Task: estimate the r2SCAN+rVV10 result for AuF2 (space group #64).
Answer: average volume per atom 15 Å3/atom

Q: What does HSE12 give for VFeF6 (space group #148) (+2% (0001) biaxial strain) (remark: doubtful: the cell's symmetry or starting geometry may have kept it from a lower structure)?
A: The average volume per atom is 14 Å3/atom.

Task: estimate the mBEEF result for YAu2Tl (space group #225).
Answer: average volume per atom 21 Å3/atom

Task: estimate the PBEsol result for K3MoO3F3 (space group R3).
Answer: average volume per atom 17 Å3/atom

Experiment gives Pd (Fm-3m) a volume of 14.75 Å³/atom (diffraction).
Task: estimate the AM05 result for dhcp Pd (space group #194).
Answer: average volume per atom 14 Å3/atom

Task: estimate the r2SCAN result for ZnSc4Zr (space group #123).
Answer: average volume per atom 23 Å3/atom

Q: What does LDA give for ordered Cd0.375Hg0.25Zn0.375S (space group #156) (1.5 GPa)?
A: The average volume per atom is 22 Å3/atom.

Task: estimate the HSE06 result for InGaAl4P2Sb4 (space group #8).
Answer: average volume per atom 27 Å3/atom

Q: What does PBEsol give for ordered CdS0.5Se0.25Te0.25 (space group #8)?
A: The average volume per atom is 28 Å3/atom.

Q: What does HSE06 give for ordered Sn0.4Si0.2Ge0.4 (space group #8)?
A: The average volume per atom is 27 Å3/atom.

Q: What does PET-OMat-S (machine-learned potential) give for PtPd2Cu (space group #65)?
A: The average volume per atom is 15 Å3/atom.

Q: What does r2SCAN give for ScInSe2 (space group #194) (+1% (0001) biaxial strain)?
A: The average volume per atom is 26 Å3/atom.

Q: What does PBEsol give for ordered Ga0.4Al0.6P0.4Sb0.6 (space group #160)?
A: The average volume per atom is 25 Å3/atom.

Task: estimate the BEEF-vdW result for Zr2N (space group #164).
Answer: average volume per atom 16 Å3/atom

Q: What does rev-vdW-DF2 give for ordered GeS0.5Te1.5 (space group #8)?
A: The average volume per atom is 33 Å3/atom.

Task: estimate the Stillinger-Weber (force field) result for ordered Hg0.5Zn0.5S0.25Te0.75 (space group #6) (4 GPa).
Answer: average volume per atom 27 Å3/atom